Computed values

Ba2PbAsBi (space group Cmc21) | HSE06 | calculated band gap 0.34 eV
Cs2Ca2H2Cl3F (space group Cmcm) | PBEsol | hole mass (harmonic mean over directions) 1.505 m_e | shear modulus (Hill average) 18.04 GPa | Young's modulus (Hill average) 44.91 GPa | highest zone-centre vibration of the computed cell 1240 cm⁻¹ | energy relative to the Fmmm order -0.168 meV/atom | Poisson's ratio (Hill average) 0.244
CuAgAl2S3Te (space group Cm) | PBEsol | energy of formation -0.62 eV per atom
C11H7N (space group P21) | r2SCAN+D3(BJ) (remark: doubtful: the cell isn't fully relaxed) | volume 9.8 Å³ per atom [experiment: volume 10.20 Å³/atom (100 K, diffraction)]
MgSc3Ru6Ni2 (space group R3m), on the lattice of YSc3Ru6Ni2 | SOGGA11 | density of states within about 0.4 eV of the Fermi level 0.945 states/eV per atom
VPt4Ni3Si4 (space group Pm) | r2SCAN | density 11.92 g/cm³ | mean distance to the nearest neighbour 2.339 Å | lattice constant a 5.953 Å | lattice constant b 3.681 Å | lattice constant c 7.119 Å | β of the conventional cell 90.44 °
NbCo3NiAg (space group R3m), 4 GPa | r2SCAN | volume 12.5 Å³ per atom
ZrPdSi (space group P-62m) | PET-OMat-S (machine-learned potential) | lowest optical phonon at the zone centre (negative if imaginary) 91.75 cm⁻¹
TaNb6Co6 (space group R-3m), +1.5% biaxial strain in the (10-10) plane | SevenNet-l3i5 (machine-learned potential) | energy relative to the unstrained cell 5.090 meV/atom | mean in-plane stress, positive in tension 3.733 GPa
CoPd2PtSe6 (space group R-3) | PBEsol | energy of formation -0.27 eV per atom
CsRb3Gd4Te8 (space group R-3m) | PBEsol | hole mass (harmonic mean over directions) 0.295 m_e | shear modulus (Hill average) 16.40 GPa | Young's modulus (Hill average) 41.32 GPa | elastic constant C11 51.03 GPa | elastic constant C12 14.47 GPa | elastic constant C13 19.27 GPa
AgCuAu2Sn2 (space group Immm), +1% [100] uniaxial strain | r2SCAN | volume 19.3 Å³ per atom
MnRhGa (space group Pnma) | SevenNet-l3i5 (machine-learned potential) (remark: not the ground state) | bulk modulus 120 GPa
Mn3PtPdNi7 (space group Pmmm), 3 GPa | PBEsol | longest distance from Pd to its first shell of neighbours 2.637 Å | change in volume -1.330 %
Zr2GaB (space group R-3m) | PBEsol | volume 17.2 Å³ per atom
C6H2F4O2 (space group P21/c), at 3 GPa | rVV10 | mean electron mass 0.59 electron masses
H3PO4 (phosphoric acid) (space group Cm), 4 GPa | r2SCAN+D4 | mean electron mass 0.48 electron masses
Sr2Rh4NiSn3 (space group P-4m2) | MACE-MPA-0 (machine-learned potential) | bulk modulus 79 GPa
CaHgPH (space group R-3m) | MACE-MPA-0+D3(BJ) (machine-learned potential) | shear modulus (Hill average) 34.67 GPa | Young's modulus (Hill average) 85.10 GPa | elastic constant C11 105.9 GPa | elastic constant C12 45.54 GPa | elastic constant C13 21.77 GPa | elastic constant C33 86.25 GPa
orthorhombic perovskite barium titanate | rigid-ion Morse (force field) (remark: doubtful) | volume 12.8 Å³ per atom [experiment: volume 12.87 Å³/atom (diffraction)]
MgZn4S4Se (space group Imm2) | vdW-DF3-opt2 | volume 20.7 Å³ per atom
C7H8N2O2 (space group P-1) | rVV10 (remark: doubtful) | mean electron mass 6.49 electron masses
RuNi5 (space group Amm2), +3.6% biaxial strain parallel to (010) | LDA | calculated band gap 0.00 eV
Cu2GeO3 (space group Cc) | SevenNet-l3i5 (machine-learned potential) (remark: doubtful: it relaxed to a cell whose proportions differ from the given one's by over 8%; without LO-TO splitting) | top optical phonon 710 cm⁻¹